Computed values

Al$_{2}$Zr$_{4}$CN in P312 was studied in PET-OMat-S (machine-learned potential), where its volume equals 17.0 Å3/atom.
Within DFT-PBEsol, Hf2TiNbN4 in R3m (+2% biaxial strain in the (0001) plane) is found to have a volume of 10.8 Å3/atom.
ordered Sn$_{0.5}$Ge$_{0.5}$ in R$\bar{3}$m (biaxial ε$_{∥}$ = -1.5%, (0001) plane) was studied in DFT-PBEsol, where its volume equals 27.9 Å3/atom.
Within DFT-PBEsol, HfZrO4 in P-4m2 (-0.8% biaxial strain in the (001) plane) is found to have a volume of 10.8 Å3/atom.
Within DFT-PBEsol, FeMn3Si4 in R3 is found to have a volume of 11.0 Å3/atom.
Within SevenNet-0+D3(BJ) (machine-learned potential), SnCdSiGeO$_{7}$ in P1 (biaxial ε$_{∥}$ = -2%, (001) plane) is found to have a volume of 12.5 Å3/atom.
Within DFT-PBE, Ba3SnTi2O9 in P4/mmm (+1.6% uniaxial strain along [001]) is found to have a volume of 13.8 Å3/atom.
Pt$_{3}$S$_{2}$Se$_{4}$ in P$\bar{3}$m1 was studied in PBE+D3(BJ), where its volume equals 18.9 Å3/atom.
Within DFT-PBE, manganous sulfide (MnS) in Cmc2$_{1}$ (uniaxial strain ε = -1.5% along [100]) is found to have a volume of 20.6 Å3/atom. Experiment gives unstrained MnS (F-43m) a volume of 21.95 Å³/atom (diffraction).
MnFe2Pt4Ni5 in P4mm (+3% uniaxial strain along [001]) was studied in PET-OMat-S (machine-learned potential), where its volume equals 12.9 Å3/atom.
Within TPSS, HfFe$_{2}$V in Fm$\bar{3}$m is found to have a volume of 13.4 Å3/atom.
SnHfO$_{4}$ in Cmmm (uniaxial strain ε = +1.2% along [001]) was studied in PET-MAD-S 1.6+D3(BJ) (machine-learned potential), where its volume equals 12.3 Å3/atom.